According to DFT-r2SCAN, Sr3Mn2WO9 in P63mc has a maximum site-projected spin moment of 4.190 Bohr magnetons.

At the DFT-r2SCAN level, Li2CrMn2O7 in P-1 shows a maximum site-projected spin moment of 2.940 Bohr magnetons.

At the DFT-PBEsol level, VNbO4 in I-4m2 (spins alternating (001) planes) shows a maximum site-projected spin moment of 1.323 Bohr magnetons and an energy relative to the ferromagnetically initialized configuration of 10.79 meV per V atom.

According to DFT-r2SCAN, Ni9Al2Ge in P4/mmm (+1.5% biaxial strain in the (100) plane) has a maximum site-projected spin moment of 0.389 Bohr magnetons.

According to PBE+U, FeNiAs2O8 in Pc has a maximum site-projected spin moment of 4.260 Bohr magnetons.

At the DFT-r2SCAN level, Ca6MnN5 in P6_3/mcm (spins ferromagnetic) shows a maximum site-projected spin moment of 1.888 Bohr magnetons.

At the DFT-r2SCAN level, Ni3Al in P-3m1 shows a maximum site-projected spin moment of 0.791 Bohr magnetons. In the lab, Ni3Al (cubic Cu3Au type (L1_2), Pm-3m) shows an ordered moment of 0.075 μB (for Ni, magnetisation).

According to PBE+U, CaNi3Ti4O12 in Im-3 has a maximum site-projected spin moment of 1.780 Bohr magnetons.

According to DFT-HSE06, BaMnSn2 in I4/mmm has a maximum site-projected spin moment of 4.145 Bohr magnetons.

At the DFT-PBE level, LaIrNiAs2 in P3_221 shows a maximum site-projected spin moment of 0.000 Bohr magnetons.

According to DFT-PBE, MnZn4 in Im-3m (remark: not the ground state) has a maximum site-projected spin moment of 2.770 Bohr magnetons.

At the PBE+U level, SrLa2CoO5 in I4/mcm shows a maximum site-projected spin moment of 2.590 Bohr magnetons.

At the PBE+U level, Rb2EuIn7 in Cmcm shows a maximum site-projected spin moment of 6.760 Bohr magnetons.

According to rev-vdW-DF2, FeZnTe2 in P-4m2 has a maximum site-projected spin moment of 2.694 Bohr magnetons.

According to DFT-r2SCAN, AgFeCo4O8 in R3m has a maximum site-projected spin moment of 3.910 Bohr magnetons.

According to DFT-PBE, a nanosheet of ordered VS0.5Se1.5 has a maximum site-projected spin moment of 0.857 Bohr magnetons.

At the HSEsol level, MnTe in P6_3/mmc (at 4 GPa) shows a maximum site-projected spin moment of 3.488 Bohr magnetons. Experiment gives MnTe (NiAs type, P63/mmc) at ambient pressure an ordered moment of 5 μB (for Mn).

At the DFT-PBE level, YTiAl2O6 in I-42m shows a maximum site-projected spin moment of 0.869 Bohr magnetons.

According to DFT-HSE06, K2MnPI in Ima2 (spins ferromagnetic) has a maximum site-projected spin moment of 4.237 Bohr magnetons.

At the DFT (LDA) level, ScBi2FeO6 in R3 (remark: not the ground state) shows a maximum site-projected spin moment of 4.079 Bohr magnetons.

At the PBE0 level, K2MnS2 in Ibam (on the lattice of Rb2MnS2) shows a maximum site-projected spin moment of 4.332 Bohr magnetons. When unstrained K2MnS2 (orthorhombic K2MnS2 type, Ibam) is measured, the ordered moment is 2.279 μB (single crystal, for Mn, 4 K, single-crystal neutron diffraction).

According to PBE+U, K2NiInF7 in Ima2 has a maximum site-projected spin moment of 1.840 Bohr magnetons.

According to WC, YbMn2Sb2 in P-3m1 has a maximum site-projected spin moment of 3.596 Bohr magnetons. In the lab, YbMn2Sb2 (P-3m1) shows an ordered moment of 3.6 μB (trigonal CaAl2Si2-type, for Mn, neutron diffraction).

At the DFT-PBE level, EuSi2 in I4_1/amd shows a maximum site-projected spin moment of 6.468 Bohr magnetons.